First-principles data

Y3PdAg2 (P4/mmm)
functional: r2SCAN
a-axis length: 3.573 Å
c-axis length: 10.82 Å
D_calc: 7.081 g/cm³
avg. NN distance r_NN: 3.084 Å
mean bond length at the Pd site for 8-fold coordination: 3.047 Å

scheelite WCaO4, vanadium replacing Ca, substituted fraction x = 1/8
functional: PBEsol
remark: doubtful
theoretical maximum gap around the Fermi energy: 2.745 eV

cubic Ag (Im-3m)
functional: MN12-L
optical reflectivity at a wavelength of 589 nm: 95.47 %
refractive index at 589 nm: 0.110
refractive index at 193 nm: 1.122
k at 193 nm: 1.073
experiment: Ag (Fm-3m): refractive index 0.07 (at 650 nm, 298 K)

orthorhombic Al4NPAs2 (Pmm2), S replacing N, substituted fraction x = 1/4
functional: OFR2
remark: doubtful: it includes the strain energy of another functional's geometry
energy of substitution: -0.4 eV

BaPd5 (P6/mmm), K substituting for Ba, 1 in 6
functional: r2SCAN
remark: doubtful: two programs disagree under PBEsol
energy of substitution: 2.4 eV

monoclinic K2Te5 (C2/m)
functional: r2SCAN
theoretical maximum gap around the Fermi energy: 0.522 eV
theoretical HOMO-LUMO energy gap ΔE_HL: 0.522 eV

HfSn3S5Se3 (Pm), sheet, 2 layers
functional: HISS
electron affinity χ: 5.6 eV

orthorhombic NiCo4Fe3B4 (Cmm2), neutral Ni-on-Co antisite (next to 4 B, 3 Co, 5 Fe and 3 Ni), pure-element reservoirs, 36-atom supercell
functional: HSE06
remark: doubtful: it includes the strain energy of another functional's geometry
defect formation energy: -0.1 eV

WFe2Al (P4/mmm)
functional: r2SCAN
a-axis length: 2.860 Å
c-axis length: 5.958 Å
D_calc: 10.99 g/cm³
avg. NN distance r_NN: 2.496 Å
shortest interatomic distance d_min: 2.480 Å

monoclinic CrTa5(100) surface (C2/m), t_film = 9.7 Å
functional: mBEEF
work function Φ: 3.9 eV

Cd5S2Se3 (Imm2), (100) surface, 4.2 Å film
functional: PET-MAD-S 1.6 (machine-learned potential)
surface energy γ: 0.3 J/m²

monoclinic Mo3Nb2Se10 (Cm)
functional: r2SCAN+D3(BJ)
mean atomic volume: 21 Å³ per atom

Ca4La (R-3m), neutral Ca vacancy (next to 9 Ca and 3 La), 35-atom cell, Ca-rich
functional: HSE06
remark: doubtful: it includes the strain energy of another functional's geometry
defect formation energy: 1.1 eV

PdPt2Fe3, film with its surfaces parallel to the (101) planes, ~10 Å thick ({301} of the parent tetragonal lattice), outermost Pt replaced by Mn
functional: r2SCAN
theoretical VBM–CBM gap: 0.0 eV

perovskite OsNaO3(100) surface, t_film = 10.7 Å
functional: r2SCAN
theoretical VBM–CBM gap: 0.0 eV
experiment: bulk OsNaO3 (Pnma): band gap 0.1 eV (extrapolated to 0 K, by optical conductivity)

monoclinic HgCsBrI2(100) surface (P2_1/m), t_film = 7.8 Å
functional: TASK
ionization energy: 6.2 eV

hexagonal Zn6Mg6Ca (P6/mmm)
functional: PBEsol
single-crystal elastic constant C33: 118.7 GPa
single-crystal elastic constant C44: 32.68 GPa
VRH Poisson's ratio: 0.230
longitudinal wave speed c_L in a polycrystal: 5.013 km s⁻¹
transverse wave speed c_T in a polycrystalline solid: 2.969 km s⁻¹
Debye temperature (elastic): 370.8 K

Pt9Sn2Sb (P4/mmm), Fe substituting for Pt (site 2 of 4), 1 in 18
functional: PBEsol
energy of substitution: 0.7 eV

KMnF3 (P21/m)
functional: PBEsol
remark: not the ground state
net spin moment: 1.0 μ_B/atom

hexagonal SnCdEu(10-10) surface (P6_3mc), t_film = 16.9 Å
functional: HSE06
spin polarization near the Fermi level: 27.45 %
largest on-site spin moment: 7.098 Bohr magnetons

orthorhombic Cu2CoSc3 (Cmmm)
functional: HSE06
net spin moment: 0.0 μ_B/atom

rhombohedral In2Cu17 (R-3m), Li replacing Cu (14-fold site), substituted fraction x = 1/34
functional: r2SCAN
near-Fermi-level density of states (DOS, window half-width ≈ 0.4 eV): 0.329 states/eV per atom

rhombohedral Au4Ca3 (R-3)
functional: PBEsol
near-Fermi-level density of states (DOS, window half-width ≈ 0.4 eV): 0.432 states/eV per atom

trigonal ZnCd2SSe2(11-20) surface (P3m1), t_film = 10.3 Å
functional: HSE06
theoretical smallest direct gap: 2.424 eV

hexagonal GaV4GeC2(11-20) surface (P-6m2), t_film = 4.4 Å
functional: PBEsol
near-Fermi-level density of states (DOS, window half-width ≈ 0.2 eV): 0.462 states/eV per atom

orthorhombic CuPt4La2Si3 (C222)
functional: PBEsol
a-axis length: 5.944 Å
cell parameter along the b axis: 6.097 Å
c-axis length: 9.875 Å

monoclinic ordered Sn0.1875Si0.8125 (Pm), Bi replacing Sn (site 2 of 3), substituted fraction x = 1/6
functional: HSE06
theoretical HOMO-LUMO energy gap ΔE_HL: 0.000 eV

CuTiGe (I4/mmm)
functional: SevenNet-0 (machine-learned potential)
single-crystal elastic constant C44: 18.65 GPa
VRH Poisson's ratio: 0.379
longitudinal wave speed c_L in a polycrystal: 4.638 km s⁻¹
transverse wave speed c_T in a polycrystalline solid: 2.050 km s⁻¹
Debye temperature (elastic): 279.6 K

hexagonal Al3FeLa3Si2(10-10) surface (P-62m), t_film = 18.3 Å
functional: LDA
work function Φ: 3.1 eV

YZr2Ga (Cmcm)
functional: LDA
theoretical VBM–CBM gap: 0.0 eV

monoclinic TiSTe (P2/m)
functional: r2SCAN+D3(BJ)
near-Fermi-level density of states (DOS, window half-width ≈ 0.4 eV): 0.357 states/eV per atom

monoclinic WTa4C2N3 (Cm)
functional: r2SCAN
near-Fermi-level density of states (DOS, window half-width ≈ 0.4 eV): 0.319 states/eV per atom